Calculated properties

Task: estimate the G0W0 with spin-orbit coupling result for Cd2Zn2TeS3 (C2).
Answer: computed electronic band gap 2.30 eV

Task: estimate the DFT-HSE06 result for calcium magnesium oxide (CaMgO₂) (Pmmn, #59).
Answer: computed electronic band gap 5.95 eV

Task: estimate the DFT-HSE06 result for LiBeH₃ (C2, #5).
Answer: computed electronic band gap 5.72 eV

Q: What does DFT-r2SCAN give for Ti₆ZnSn (Pm3̄, #200)?
A: The computed electronic band gap is 0.00 eV.

Q: What does DFT-HSE06 give for Cu₄MnS₄ (P4̄3m, #215)?
A: The computed electronic band gap is 0.00 eV.

As measured, CaMoO4 (I41/a) has a band gap of 3.79 eV (tetragonal scheelite, powder, UV-vis diffuse reflectance).
Q: What does DFT-r2SCAN give for scheelite-type calcium molybdate?
A: The computed electronic band gap is 3.81 eV.

Task: estimate the DFT-HSE06 result for LaBiO3 (R3c).
Answer: computed electronic band gap 4.39 eV

Task: estimate the DFT-HSE06 result for magnesium zirconate (MgZrO₃) (R3c, #161).
Answer: computed electronic band gap 6.46 eV

Q: What does DFT-HSE06 give for Sr₂Bi₂Se₅ (P3̄m1, #164)?
A: The computed electronic band gap is 1.24 eV.

Task: estimate the an optimally tuned hybrid with spin-orbit coupling result for Cd₂PtO₄ (Pbam, #55).
Answer: computed electronic band gap 2.06 eV

Q: What does DFT-HSE06 give for arsenic pentaselenide (As₂Se₅) (P2₁/c, #14)?
A: The computed electronic band gap is 2.19 eV.

Q: What does r2SCANh give for alpha-MnMoO4 (C2/m)?
A: The computed electronic band gap is 3.10 eV.

Task: estimate the DFT-HSE06 result for Cr₅(PO₄)₄ (P1̄, #2).
Answer: computed electronic band gap 2.88 eV

In the lab, GaSn0.5Ge0.5Se3 (orthorhombic) shows a band gap of 1.98 eV.
Q: What does DD-RSH-CAM with spin-orbit coupling give for ordered GaSn₀.₅Ge₀.₅Se₃ (Fdd2, #43)?
A: The computed electronic band gap is 1.63 eV.

Task: estimate the DFT-r2SCAN result for Nd3P2Te (P-3m1) (remark: 4f levels left out).
Answer: computed electronic band gap 0.00 eV

Task: estimate the DFT-HSE06 result for AcGaO₃ (R3̄c, #167).
Answer: computed electronic band gap 4.86 eV

Task: estimate the DFT-HSE06 result for ordered Mg₀.₅Zn₀.₅Se (P4̄m2, #115).
Answer: computed electronic band gap 2.94 eV

Task: estimate the DFT-r2SCAN result for Li₂SbS₃ (P1̄, #2).
Answer: computed electronic band gap 2.12 eV

Q: What does G0W0 with spin-orbit coupling give for La₂MgO₄ (Cmce, #64)?
A: The computed electronic band gap is 5.66 eV.

Q: What does DFT-HSE06 give for KGaTe2 (I-42d)?
A: The computed electronic band gap is 2.13 eV.

Q: What does DFT-r2SCAN give for Nd₂Co₂Ga (Immm, #71) (remark: 4f levels left out)?
A: The computed electronic band gap is 0.00 eV.

Experimentally, PtO2 (P-3m1) has a band gap of 1.3 eV (film, optical).
Task: estimate the DFT-r2SCAN result for beta-PtO2 (Pnnm).
Answer: computed electronic band gap 0.83 eV

Task: estimate the DFT-HSE06 result for 6H-Ba₃CaRu₂O₉.
Answer: computed electronic band gap 2.74 eV

Experimentally, YPO4 (I41/amd) has an optical gap of 8.55 eV (powder, 7 K, exciton peak in VUV luminescence excitation spectrum).
Task: estimate the evGW0 result for xenotime YPO4 (I41/amd).
Answer: computed electronic band gap 9.61 eV

Task: estimate the r2SCAN+rVV10 result for SrYScTe₄ (Pnma, #62).
Answer: computed electronic band gap 0.86 eV

Task: estimate the evGW0 result for Ti₈O₁₃ (R3̄, #148).
Answer: computed electronic band gap 0.57 eV

Q: What does DFT-HSE06 give for Si₂(CN₂)N₂ (Aea2, #41)?
A: The computed electronic band gap is 5.77 eV.

Q: What does DFT-r2SCAN give for Sr₂La₂O₅ (Cmce, #64)?
A: The computed electronic band gap is 3.92 eV.

As measured, GaSb (F-43m) has a band gap of 0.7 eV (cubic, 300 K).
Task: estimate the HSE06 with spin-orbit coupling result for gallium antimonide-I.
Answer: computed electronic band gap 0.53 eV

Task: estimate the DFT-HSE06 result for Sr₃MgSb₂O₉ (P3̄m1, #164).
Answer: computed electronic band gap 2.99 eV

Q: What does DFT-r2SCAN give for BeSiAsP (Cc, #9)?
A: The computed electronic band gap is 1.35 eV.

Task: estimate the DFT-HSE06 result for potassium dititanate (K₂Ti₂O₅) (C2/m, #12).
Answer: computed electronic band gap 5.05 eV